Computed values

Task: estimate the r2SCAN meta-GGA result for LiNbS2 [R3m, No. 160].
Answer: heat of formation -1.49 eV atom⁻¹

Q: What does r2SCAN meta-GGA give for SrTl3 [P63/mmc, No. 194]?
A: The solar absorptance αs (flat surface) is 23 %, the negative of the ratio of the real to the imaginary part of the permittivity at 532 nm is 1.41, the power reflection coefficient at 532 nm is 75 %, the visible light transmission (VLT) at 10 nm film thickness is 28 %, the difference in %R between polarizations (λ = 532 nm) is 8 points and the intermediate-to-maximum principal plasma frequency ratio is 0.88.

Q: What does G0W0 with spin-orbit coupling give for BiCdO2I [P21/m, No. 11]?
A: The calculated bandgap is 3.30 eV.
Measurements on BiCdO2I (alloy, I4/mmm) find a band gap of 2.52 eV (nanostructure, optical absorption edge).

Task: estimate the r2SCAN meta-GGA result for TiMoN2 [P63/mmc, No. 194].
Answer: magnetic moment per atom 0.00 μB per atom

Q: What does r2SCAN meta-GGA give for Li3MgAu2In2 [P-4m2, No. 115]?
A: The width of the transparency window above the lowest plasmon is 0.00 eV, the width of the hyperbolic energy window is 0.00 eV, the C* value in CIELAB colour space is 48, the lightness in CIE L*a*b* colour space is 85, the redness (a*) is 10 and the yellowness (b*) is 46.

Q: What does HSE06 hybrid DFT give for KSr2SbS4 [Cm, No. 8]?
A: The calculated bandgap is 2.17 eV.

Task: estimate the r2SCAN+D4 result for Y2O2(SO4) [C2/c, No. 15].
Answer: magnetic moment per atom 0.00 μB per atom

Q: What does r2SCAN meta-GGA give for Li2BeSi [P63/mmc]?
A: The electrical resistivity of a square nanowire 8 nm wide at 300 K (r2SCAN) is 53.8 μΩ cm.

Task: estimate the r2SCAN meta-GGA result for LiReN2 [R3m, No. 160].
Answer: volume 9.2 Å^3/atom

Task: estimate the Boltzmann equation in PET-MAD, on a structure that the potential relaxed and DFT didn't result for LaNbO4 [I41/amd, No. 141] (temperature: 300).
Answer: wave-like tunneling fraction of κL at 300 K from the Boltzmann transport equation with a machine learning potential 6 %, relative contribution of four-phonon processes to the scattering of heat-carrying modes at 300 K, from the Boltzmann transport equation with a machine-learned potential 12 % and thermal-conductivity-weighted median phonon mean free path at 300 K from the BTE with a machine-learning interatomic potential 20.3 nm

Task: estimate the r2SCAN meta-GGA result for BaCu2As2 [P4/nmm, No. 129].
Answer: magnetic moment per atom 0.00 μB per atom

Q: What does DFT (PBEsol) give for TcBe2 [P63/mmc, No. 194]?
A: The ξ0 (clean limit) is 349 nm, the λ⟨ω²⟩ is 615 meV², the superconducting gap variation over the Fermi surface is 26 %, the clean-limit London penetration depth is 47 nm and the ω_log is 29.2 meV.

Task: estimate the r2SCAN+D4 result for NH4Br [P-43m].
Answer: magnetic moment per atom 0.00 μB per atom

Q: What does r2SCAN meta-GGA give for BaRh2GeAs [I4mm]?
A: The magnetic moment per atom is 0.00 μB per atom.

Task: estimate the r2SCAN+D4 result for Li3YBi2Se2S4 [P-3m1, No. 164].
Answer: crystal density 5.19 g/cc

Task: estimate the PBEsol, of the electrons alone, at long wavelengths result for CaMgZr2N4 [R-3m, No. 166].
Answer: n 3.106 and birefringence 0.395